First-principles data

Pd8PtTe6 (Pm), middle pair
functional: DFT-HSE06
density of states within about 0.4 eV of the Fermi level: 0.423 states/eV per atom

Al6CuPdBa2 (R-3m, No. 166), strontium at the barium position (Sr_Ba), 1 in 8
functional: DFT-PBEsol
density of states within about 0.4 eV of the Fermi level: 0.314 states/eV per atom

NpAl2 (Fd-3m)
functional: DFT-r2SCAN
remark: doubtful: the cells may be in different spin or electronic states, so their differences needn't come from the stated change
density of states within about 0.4 eV of the Fermi level: 1.075 states/eV per atom
spin polarisation near the Fermi level: 55.20 %
largest spin moment on one atom: 3.935 μB
expt.: ordered moment 1.5 μB (polycrystal, for Np, neutron diffraction)

MgPtAgGa (F-43m)
functional: DFT-r2SCAN
remark: doubtful
density of states within about 0.4 eV of the Fermi level: 0.307 states/eV per atom

IrTiSi (Pnma, No. 62), neutral titanium antisite on the iridium site (Ti_Ir), 24-atom cell
functional: mBEEF
remark: doubtful: the average over energy may be far from the value at the Fermi level itself, and can even change the other way
density of states within about 0.4 eV of the Fermi level: 0.589 states/eV per atom

UNCl (P4/nmm, No. 129)
functional: DFT-PBEsol
remark: doubtful
density of states within about 0.4 eV of the Fermi level: 1.630 states/eV per atom
spin polarisation near the Fermi level: 94.29 %

SnGeS2SeTe (P1)
functional: rev-vdW-DF2
density of states within about 0.4 eV of the Fermi level: 0.235 states/eV per atom
energy of mixing from Ge2S2SeTe and Sn2S2SeTe in the Pm structure: 14.14 meV/atom

Ta5BGe3 (P63/mcm, No. 193), neutral carbon interstitial (C_i), 36-atom cell
functional: BEEF-vdW
density of states within about 0.4 eV of the Fermi level: 0.415 states/eV per atom

RuCaBa2O6 (Fm-3m, No. 225)
functional: DFT-HSE06
remark: not the ground state
density of states within about 0.4 eV of the Fermi level: 0.308 states/eV per atom
spin polarisation near the Fermi level: 99.70 %
largest spin moment on one atom: 1.286 μB

Al4Zn3MgBa2 (P-4m2, No. 115)
functional: HISS
density of states within about 0.4 eV of the Fermi level: 0.418 states/eV per atom

WV2 (Fd-3m, No. 227), neutral vanadium monovacancy (v_V), 24-atom cell
functional: DFT-r2SCAN
density of states within about 0.4 eV of the Fermi level: 0.757 states/eV per atom

AuCaBa3 (R-3m, No. 166), lanthanum at the calcium position (La_Ca), 1 in 7
functional: HISS
density of states within about 0.4 eV of the Fermi level: 1.106 states/eV per atom

MoTa2Zr2C5 (Cm, No. 8), boron at the carbon position (B_C) (next to 6 Ta), 1 in 15
functional: DFT-PBEsol
density of states within about 0.4 eV of the Fermi level: 0.304 states/eV per atom

Sn3Ge3Si (Cm), neutral Sn vacancy (site 5 of 6), 42-atom cell
functional: DFT-HSE06
density of states within about 0.4 eV of the Fermi level: 0.152 states/eV per atom

RhV3Hf2 (R-3m, No. 166), scandium at the hafnium position (Sc_Hf), 1 in 8
functional: r2SCAN+SOC
remark: doubtful: the average over energy may be far from the value at the Fermi level itself, and can even change the other way
density of states within about 0.4 eV of the Fermi level: 0.882 states/eV per atom

MoTi7C4 (R3m, No. 160), neutral titanium monovacancy (V_Ti) (site 2 of 3), 24-atom cell
functional: r2SCAN-L
density of states within about 0.4 eV of the Fermi level: 0.592 states/eV per atom

Al4CuNi2Pt (Pmmm, No. 47)
functional: GAM
density of states within about 0.4 eV of the Fermi level: 0.335 states/eV per atom

Ni4Co2FeMn (P4/mmm, No. 123), platinum at the cobalt position (Pt_Co) (next to 4 Mn and 8 Ni), 1 in 8
functional: DFT-r2SCAN
density of states within about 0.4 eV of the Fermi level: 0.610 states/eV per atom
spin polarisation near the Fermi level: -45.44 %
net spin moment of the cell: 49.41 μB
largest spin moment on one atom: 3.560 μB

Cu3Au-type Ni3Mn
functional: DFT-HSE06
density of states within about 0.4 eV of the Fermi level: 0.373 states/eV per atom
spin polarisation near the Fermi level: -41.10 %
largest spin moment on one atom: 3.954 μB
expt.: ordered moment 3.18 μB (for Mn, ordered alloy, average Mn moment)

GaAl5Ag2Ca2 (Amm2, No. 38)
functional: DFT-PBEsol
density of states within about 0.4 eV of the Fermi level: 0.347 states/eV per atom
energy of mixing from CaAgGa3 and CaAgAl3 in the I4mm structure: -22.34 meV/atom

Ca2PdCuP2 (P-6m2), neutral Ca vacancy, 24-atom cell
functional: OFR2
density of states within about 0.4 eV of the Fermi level: 0.452 states/eV per atom

Sr4PtPd5P6 (Immm), neutral Pd vacancy (site 3 of 3), 32-atom cell
functional: DFT-HSE06
density of states within about 0.4 eV of the Fermi level: 0.249 states/eV per atom

B19 PtMo
functional: DFT-r2SCAN
density of states within about 0.4 eV of the Fermi level: 0.622 states/eV per atom

Ta5HfN6 (P-3m1, No. 164), neutral native nitrogen interstitial (N_i), 48-atom cell
functional: DFT-PBEsol
density of states within about 0.4 eV of the Fermi level: 0.304 states/eV per atom